1. CoGeZr [Cmc2₁]: PET-OMat-S (machine-learned potential) mean atomic volume 16.0 A^3/atom
2. AlHfPt [P6̄2c], neutral vacant Pt site (VPt) (10-fold site), 36 atoms per supercell, pure elements as reference: DFT-PBEsol defect formation energy 4.16 eV
3. AgCl₃Na₂ (001) surface [I4/mmm], 8.3 Å thick film: N12-SX valence band maximum below the vacuum level 5.60 eV
4. AgAu₄Cu₃Sn₄ [C2/m]: SG4 DOS within ~0.4 eV of EF 0.311 states/eV per atom
5. S₄Se₆Sn₅ [P3m1], neutral vacant Se site (VSe) (site 2 of 6), periodic cell with 45 atoms: AK13 theoretical maximum bandgap in the neighbourhood of the Fermi energy 0.827 eV, theoretical electronic gap between occupied and empty levels 0.827 eV; vs observed: undoped SnS0.8Se1.2 (alloy, P-3m1): band gap 1.53 eV (300 K, piezoreflectance)
6. Au7Al3 [P63mc], In substituting for Al, 1 in 12: DFT-r2SCAN a 8.299 Å, lattice parameter c 5.921 Å, doped-site bond distance d_avg, averaged over the 8 nearest neighbours 2.832 Å, change in average atomic volume 0.916 %
7. Co₄Hf₂ScSi₄ [C2/m], Nb on the Hf site (NbHf), site fraction 1/6: DFT-PBEsol DOS within ~0.4 eV of EF 0.630 states/eV per atom
8. Cd6S5Se [P2/m], Br substituting for Se, 1 in 4: PET-OMat-S+D3(BJ) (machine-learned potential) substitution energy -0.78 eV